Sn5Cd3O8 (space group Cm)
functional: rVV10
cell volume per atom: 18 Å³/atom

WReSSe$_{3}$ (space group P3m1)
functional: PBE+D3(BJ)
cell volume per atom: 19 Å³/atom

Ti$_{4}$In$_{2}$SiO (space group P$\bar{3}$m1)
functional: MACE-MPA-0 (machine-learned potential)
cell volume per atom: 16 Å³/atom

Sn$_{3}$ZnO$_{4}$ (space group Pm$\bar{3}$m)
functional: PBE
cell volume per atom: 15 Å³/atom

PtNiSi (space group P6$_{3}$/mmc), P = 5 GPa
functional: PBE
cell volume per atom: 13 Å³/atom

Cs$_{2}$AuGaCl$_{6}$ (space group Fm$\bar{3}$m)
functional: PBE
cell volume per atom: 28 Å³/atom

AuMnSi (space group F$\bar{4}$3m)
functional: PET-OMat-S (machine-learned potential)
cell volume per atom: 18 Å³/atom

SnSi$_{3}$CGe$_{3}$ (space group Cm), +2% strain applied along the [100] axis
functional: PET-OMAD-S+D3(BJ) (machine-learned potential)
cell volume per atom: 19 Å³/atom

IrPtNi$_{2}$Si$_{4}$ (space group Pm), -1% (100) biaxial strain
functional: PBE
cell volume per atom: 14 Å³/atom

Hf3Si3N8 (space group R3)
functional: LDA
cell volume per atom: 11 Å³/atom

thortveitite (Sc$_{2}$Si$_{2}$O$_{7}$) (space group C2/m), -2% (001) biaxial strain
functional: PET-OMat-S+D3(BJ) (machine-learned potential)
cell volume per atom: 11 Å³/atom
measured: unstrained Sc2Si2O7 (C2/m): volume 11.47 Å³/atom (diffraction)

CuCd$_{4}$As$_{3}$ (space group P$\bar{6}$m2), P = 1.5 GPa
functional: PBEsol
cell volume per atom: 21 Å³/atom

alpha-quartz SiO$_{2}$ (space group P3$_{2}$21)
functional: PBEsol
cell volume per atom: 13 Å³/atom
measured: volume 12.62 Å³/atom (diffraction)

TiRuNiIr (space group P4mm)
functional: PBEsol
cell volume per atom: 13 Å³/atom

In$_{5}$P$_{2}$As$_{3}$ (space group R3m), -0.75% (11$\bar{2}$0) biaxial strain
functional: PBEsol
cell volume per atom: 27 Å³/atom

δ2-MoN, -0.8% (11$\bar{2}$0) biaxial strain
functional: PBEsol
cell volume per atom: 10 Å³/atom
measured: unstrained MoN (P63mc): volume 10.01 Å³/atom (diffraction)

Ba$_{2}$ZrTiO$_{6}$ (space group P4/mmm), -1% strain applied along the [001] axis
functional: PBEsol
cell volume per atom: 13 Å³/atom

hexagonal close-packed Pt
functional: revPBE
cell volume per atom: 16 Å³/atom
measured: Pt (Fm-3m): volume 15.08 Å³/atom (diffraction)

LaRhAs (space group I4$_{1}$md), +3% strain applied along the [110] axis
functional: r2SCAN
cell volume per atom: 22 Å³/atom
measured: unstrained LaRhAs (I41md): volume 21.84 Å³/atom (diffraction)

CaTiO$_{3}$ (space group Amm2)
functional: PBE+U
cell volume per atom: 12 Å³/atom
measured: CaTiO3 (Pnma): volume 11.18 Å³/atom (diffraction)

RuMo$_{3}$Si$_{8}$ (space group Cmmm)
functional: PBEsol
cell volume per atom: 15 Å³/atom

CsGeBr2I (space group Amm2)
functional: r2SCAN
cell volume per atom: 39 Å³/atom

Fe$_{3}$TeO$_{6}$ (space group R3)
functional: PBE
cell volume per atom: 11 Å³/atom

W$_{2}$MoO$_{9}$ (space group Cmmm), -1% strain applied along the [010] axis
functional: PBE
cell volume per atom: 15 Å³/atom